First-principles data

Compound	Space group	Case	Theory	Atomic volume [Å^3/atom]	measured
Mg2TaN3	C2/c, No. 15	-	mBEEF	12.1	-
Ba3CaTi4O10	I4/mmm, No. 139	-	HISS	13.8	-
C6H5FN2	P-1, No. 2	-	DFT-LDA	9.2	-
TiAlMo5	Fmm2	at 1.5 GPa	HSE12	15.3	-
LaNiGeN	P4/nmm, No. 129	-	PET-OMat-S (machine-learned potential)	16.2	-
atokite (Pd3Sn)	-	-	r²SCAN	16.1	volume = 15.61 Å³/atom (diffraction)
Sc5SiS4	I4/m	-	r²SCAN	18.4	-
Sc5Sb4S	Immm, No. 71	uniaxial strain ∥ [010]: -1.6%	PET-MAD-S 1.6 (machine-learned potential)	23.7	-
Zr3HfAl2C2	P-3m1, No. 164	-	GGA-PBEsol	16.8	-
U2Cu4As5	I4/mmm, No. 139	-	r²SCAN	17.7	-
Ba5As3	P63/mcm	-	GGA-PBEsol	36.4	-
Rb2CuTlF6	Fm-3m, No. 225	-	MACE-MPA-0 (machine-learned potential)	17.5	-
Ba3FeTa2O9	P-3m1, No. 164	(0001) biaxial strain, ε = +3%	r2SCAN+rVV10	14.1	-
Ta4Ru2NiPdSn4	I-4	-	GGA-PBEsol	18.9	-
Cu3AuIn5Sn3	Cm, No. 8	-	GGA-PBEsol	21.6	-
Mg2PbZnTe4	Pm	+1% uniaxial strain along [100]	GGA-PBEsol	33.0	-
Ta3W3Ti2	Immm, No. 71	-	HSE12	16.8	-
TaN	P63/mmc, No. 194	-	r²SCAN	10.8	TaN (P6/mmm): volume = 11.28 Å³/atom (diffraction)
SnSiO4	Cmmm	-	HSE	9.8	-
FeV2InN	P4/mmm, No. 123	-	PET-OMat-S (machine-learned potential)	12.7	-
LiSc4Ru2	R-3m	-	DFT-LDA	17.8	-
Ti8Rh	I4/mmm	-	HSE	16.4	-
URhGa	P-62m	-	PET-OMat-S (machine-learned potential)	18.7	-
Ta2Co2AlSb	I-42d, No. 122	-	GGA-PBEsol	16.2	-
wurtzite GaAs	-	(11-20) biaxial strain, ε = +3%	bond-order (force field)	23.6	unstrained GaAs (F-43m): volume = 22.59 Å³/atom (diffraction)
Ba3Sn2GeF18	R32, No. 155	-	PET-MAD-S 1.6 (machine-learned potential)	17.3	-
PbZrO3	P21/m, No. 11	uniaxial strain ∥ [010]: -2.4%	GGA-PBEsol	13.5	unstrained PbZrO3 (Pbam): volume = 14.25 Å³/atom (300 K, diffraction)
MgZnPbVO6	R3, No. 146	-	r²SCAN	11.4	-
TiAu4	I4/m, No. 87	-	PET-OMAD-S (machine-learned potential)	16.5	-
CuCrTe2	R-3m, No. 166	at 2 GPa	HSE	26.6	-
Sc2SnO	P63/mmc	-	GGA-PBEsol	16.3	-
Cs3KPd2H4	Amm2, No. 38	-	GGA-PBEsol	24.5	-